Computed values

| formula | symmetry | case | method | result | experiment |
|---|---|---|---|---|---|
| In5P3As2 | R3m | - | PBEsol | a-axis length 4.213 Å; lattice parameter c 51.61 Å; calculated density 5.129 g/cm^3; mean NN distance 2.562 Å; shortest As–neighbor distance in the first coordination shell 2.605 Å; maximum first-shell bond length around arsenic 2.631 Å | - |
| CdZn4Se5 | I-4m2 | -1.2% biaxial strain in the (001) plane | PBE | a-axis length 4.062 Å; lattice parameter c 29.70 Å; calculated density 5.210 g/cm^3; mean NN distance 2.499 Å; shortest Cd–neighbor distance in the first coordination shell 2.655 Å; maximum first-shell bond length around cadmium 2.655 Å | - |
| Hf2MgO5 | Cmcm, No. 63 | (010)-plane biaxial strain: -1% | PBEsol | a-axis length 3.896 Å; lattice parameter b 10.34 Å; lattice parameter c 10.26 Å; calculated density 7.418 g/cm^3; mean NN distance 2.005 Å; shortest Hf–neighbor distance in the first coordination shell 1.968 Å | - |
| Mg2O4Si | I4/mmm, No. 139 | - | PBE | a-axis length 3.502 Å; lattice parameter c 10.73 Å; calculated density 3.552 g/cm^3; mean NN distance 1.823 Å; shortest interatomic distance involving Mg 1.960 Å | Mg2O4Si (olivine, Pnma): density = 3.21 g/cm³ |
| Ga6In6S2Se9Te | P31m, No. 157 | (0001)-plane biaxial strain: +3.6% | PBE+D3(BJ) | a-axis length 6.966 Å; lattice parameter c 16.16 Å; calculated density 4.915 g/cm^3; mean NN distance 2.585 Å; shortest In–neighbor distance in the first coordination shell 2.545 Å; maximum first-shell bond length around indium 2.825 Å | - |
| ordered Ge0.5SiSn0.5C | Cm, No. 8 | (100)-plane biaxial strain: +0.75% | PBE | a-axis length 11.50 Å; lattice parameter b 3.511 Å; lattice parameter c 5.140 Å; calculated density 4.787 g/cm^3; mean NN distance 2.041 Å; shortest Si–neighbor distance in the first coordination shell 1.907 Å | - |
| ordered Si0.5Ge0.5 | Pnma, No. 62 | uniaxial [010] strain of +2% | PBE | a-axis length 6.514 Å; lattice parameter b 4.027 Å; lattice parameter c 6.811 Å; calculated density 3.744 g/cm^3; mean NN distance 2.414 Å; shortest Si–neighbor distance in the first coordination shell 2.402 Å | - |
| low cristobalite (O2Si) | - | uniaxial [110] strain of -1% | PBE | a-axis length 5.052 Å; lattice parameter c 7.069 Å; calculated density 2.212 g/cm^3; mean NN distance 1.636 Å; shortest Si–neighbor distance in the first coordination shell 1.636 Å; maximum first-shell bond length around silicon 1.636 Å | unstrained O2Si (cristobalite, P41212): density = 2.26 g/cm³ (X-ray density, phase in fly ash sintered at 1200 C, X-ray diffraction); unstrained O2Si (low cristobalite, P43212): a = 4.97, c = 6.93 Å |
| ordered Ta0.5Nb2.5CN2 | C2/m, No. 12 | (010)-plane biaxial strain: +0.8% | r2SCAN | a-axis length 16.50 Å; lattice parameter b 3.107 Å; lattice parameter c 5.480 Å; calculated density 9.092 g/cm^3; mean NN distance 2.191 Å; shortest C–neighbor distance in the first coordination shell 2.169 Å | - |
| Hg3S2Se | P3m1, No. 156 | - | PBE | a-axis length 4.301 Å; lattice parameter c 10.56 Å; calculated density 7.309 g/cm^3; mean NN distance 2.612 Å; shortest Hg–neighbor distance in the first coordination shell 2.584 Å; maximum first-shell bond length around mercury 2.709 Å | - |
| AuK4Ni6Si2 | R-3m, No. 166 | - | PBE | a-axis length 5.580 Å; lattice parameter c 28.61 Å | - |
| Ba2GdB16C2 | P4/mmm | - | PBE+U | a-axis length 4.220 Å; lattice parameter c 12.20 Å | - |
| ordered Sr0.5Ca0.5TiO3 | I-42m, No. 121 | - | PBEsol | a-axis length 5.413 Å; lattice parameter c 7.814 Å; calculated density 4.634 g/cm^3; mean NN distance 2.059 Å | - |
| Rb2KFeO3 | C2/m | - | PBE+U | a-axis length 7.257 Å; lattice parameter b 11.47 Å; lattice parameter c 7.106 Å; cell angle beta (conventional cell) 103.3 deg | - |
| cubic NNb | - | at p = 12 GPa | PBE | a-axis length 4.366 Å; calculated density 8.535 g/cm^3; mean NN distance 2.183 Å; shortest N–neighbor distance in the first coordination shell 2.183 Å; maximum first-shell bond length around nitrogen 2.183 Å; ΔV/V_0 -3.531 % | NNb (B1 (NaCl), Fm-3m) at ambient pressure: density = 8.43 g/cm³; NNb (Fm-3m) at ambient pressure: a = 4.389 Å (diffraction) |
| ordered Hf0.5Zr0.5TaTe4 | P2/m, No. 10 | - | r2SCAN+D3(BJ) | a-axis length 6.633 Å; lattice parameter b 3.832 Å; lattice parameter c 13.56 Å; calculated density 7.960 g/cm^3; mean NN distance 2.834 Å; cell angle beta (conventional cell) 90.12 deg | - |
| LiO4ScV | Imma, No. 74 | - | PBE+U | a-axis length 5.986 Å; lattice parameter b 6.289 Å; lattice parameter c 8.496 Å | - |
| Mg3SSe2 | P3m1, No. 156 | - | PBE | a-axis length 4.164 Å; lattice parameter c 10.22 Å; calculated density 2.846 g/cm^3; mean NN distance 2.526 Å; shortest Mg–neighbor distance in the first coordination shell 2.465 Å; maximum first-shell bond length around magnesium 2.593 Å | - |
| Ba3O9SnTi2 | Amm2, No. 38 | - | PBE | a-axis length 4.081 Å; lattice parameter b 17.29 Å; lattice parameter c 5.768 Å; calculated density 6.286 g/cm^3; mean NN distance 2.151 Å; shortest Ti–neighbor distance in the first coordination shell 1.930 Å | - |
| HgY | Pm-3m, No. 221 | - | r2SCAN | a-axis length 3.706 Å; calculated density 9.441 g/cm^3; mean NN distance 3.210 Å; shortest interatomic distance involving Hg 3.210 Å | a = 3.677 Å (CsCl type) |
| ordered Ga0.5Al0.5N | Cm, No. 8 | (100)-plane biaxial strain: -1.2% | PBE | a-axis length 11.68 Å; lattice parameter b 3.136 Å; lattice parameter c 5.425 Å; calculated density 4.710 g/cm^3; mean NN distance 1.905 Å; shortest N–neighbor distance in the first coordination shell 1.884 Å | - |
| CrNbS2Se2 | P2/m | +2.4% uniaxial strain along [010] | rev-vdW-DF2 | a-axis length 5.784 Å; lattice parameter b 3.480 Å; lattice parameter c 5.902 Å; calculated density 5.131 g/cm^3; mean NN distance 2.437 Å; shortest Se–neighbor distance in the first coordination shell 2.509 Å | - |
| AlH4Tl | I4/mcm, No. 140 | - | PBE | a-axis length 4.907 Å; lattice parameter c 12.19 Å; calculated density 5.329 g/cm^3; mean NN distance 1.916 Å; shortest Al–neighbor distance in the first coordination shell 1.724 Å; maximum first-shell bond length around aluminum 1.769 Å | - |
| beta-N4Si3 | P63/m, No. 176 | (0001)-plane biaxial strain: +2.25% | PBEsol | a-axis length 7.805 Å; lattice parameter c 2.886 Å; calculated density 3.060 g/cm^3; mean NN distance 1.754 Å; shortest Si–neighbor distance in the first coordination shell 1.752 Å; maximum first-shell bond length around silicon 1.770 Å | unstrained N4Si3 (β, P63/m): a = 7.595 Å, density = 3.1 g/cm³ (ceramic, hot-pressed) |
| Ga5In2P2Sb5 | Cm, No. 8 | - | PBEsol | a-axis length 18.47 Å; lattice parameter b 4.264 Å; lattice parameter c 10.47 Å; calculated density 5.405 g/cm^3; mean NN distance 2.535 Å; cell angle beta (conventional cell) 111.5 deg | - |
| CoCu2Se4Sn | C2, No. 5 | (001)-plane biaxial strain: +1% | PBE | a-axis length 8.137 Å; lattice parameter b 11.53 Å; lattice parameter c 5.692 Å; calculated density 5.494 g/cm^3; mean NN distance 2.438 Å; shortest Sn–neighbor distance in the first coordination shell 2.642 Å | unstrained CoCu2Se4Sn (tetragonal, I-42m): density = 5.66 g/cm³ (calculated from X-ray cell) |
| K2Na2OI2 | I4/mmm | - | r2SCAN | a-axis length 5.268 Å; lattice parameter c 15.59 Å; calculated density 3.026 g/cm^3; mean NN distance 2.597 Å; shortest Na–neighbor distance in the first coordination shell 2.220 Å; maximum first-shell bond length around sodium 2.220 Å | - |
| As2Mn2Sr | P-3m1, No. 164 | in the ferromagnetic phase | PBEsol | a-axis length 3.948 Å; lattice parameter c 7.262 Å; calculated density 5.884 g/cm^3; mean NN distance 2.504 Å | - |
| Si4TaTi | C2/m, No. 12 | - | PBEsol | a-axis length 13.58 Å; lattice parameter b 3.525 Å; lattice parameter c 7.166 Å; calculated density 6.603 g/cm^3; mean NN distance 2.492 Å; cell angle beta (conventional cell) 90.07 deg | - |
| orthorhombic NiSiTi | - | - | PBEsol | a-axis length 6.093 Å; lattice parameter b 3.626 Å; lattice parameter c 6.953 Å; calculated density 5.822 g/cm^3; mean NN distance 2.375 Å | a = 6.148, b = 3.67, c = 7.017 Å (diffraction, on the paper's own axes) |
| O4TiW | P-421m, No. 113 | (001)-plane biaxial strain: +1.5% | PBEsol | a-axis length 4.834 Å; lattice parameter c 5.643 Å; calculated density 7.447 g/cm^3; mean NN distance 1.973 Å; shortest O–neighbor distance in the first coordination shell 1.969 Å; maximum first-shell bond length around oxygen 2.090 Å | - |
| Sr5Al9 | R-3m | +1% biaxial strain in the (0001) plane | PBE | a-axis length 5.925 Å; lattice parameter c 35.57 Å; calculated density 3.137 g/cm^3; mean NN distance 2.981 Å; shortest Al–neighbor distance in the first coordination shell 2.716 Å; maximum first-shell bond length around aluminum 3.467 Å | unstrained Sr5Al9 (R-3m): a = 5.881, c = 35.71 Å (diffraction) |